{"formula": "LuBi₂O₄I", "sg": "P4/mmm", "xc": "HSE06", "calculated Eg^dir [eV]": 2.92}
{"formula": "PbHgOCl₂", "sg": "Pmma", "xc": "HSE06", "calculated Eg^dir [eV]": 3.43, "mass per unit volume [g cm⁻³]": 7.16, "decomposition energy (negative if stable) [meV per atom]": 85}
{"formula": "palladium(II,IV) fluoride (PdF₃)", "sg": "R-3", "xc": "HSE06", "calculated Eg^dir [eV]": 2.54}
{"formula": "CsPF6", "sg": "R-3", "xc": "r²SCAN0", "calculated Eg^dir [eV]": 11.49, "mass per unit volume [g cm⁻³]": 3.62, "decomposition energy (negative if stable) [meV per atom]": -245}
{"formula": "LiSi₂N₃", "sg": "Cmc2₁", "xc": "HSE06", "calculated Eg^dir [eV]": 6.97}
{"formula": "magnesium telluride (MgTe)", "sg": "P4₂/mnm", "xc": "HSEsol", "calculated Eg^dir [eV]": 3.27, "calculated fundamental gap including spin–orbit effects [eV]": 3.02, "mass per unit volume [g cm⁻³]": 3.65, "decomposition energy (negative if stable) [meV per atom]": 34, "expt.": "MgTe (F-43m): band gap 3.5 eV (quoted in the Experimental column of Table 1), band gap 3.67 eV (2 K); MgTe (wurtzite, P63mc): density 3.85 g/cm³"}
{"formula": "RbNaCdTe2", "sg": "Cccm", "xc": "HSEsol", "calculated Eg^dir [eV]": 2.22, "mass per unit volume [g cm⁻³]": 4.51, "decomposition energy (negative if stable) [meV per atom]": 0}
{"formula": "MgMn₂As₂ (magnesium manganese arsenide)", "sg": "P-3m1", "xc": "HSE06", "calculated Eg^dir [eV]": 1.78, "mass per unit volume [g cm⁻³]": 4.68}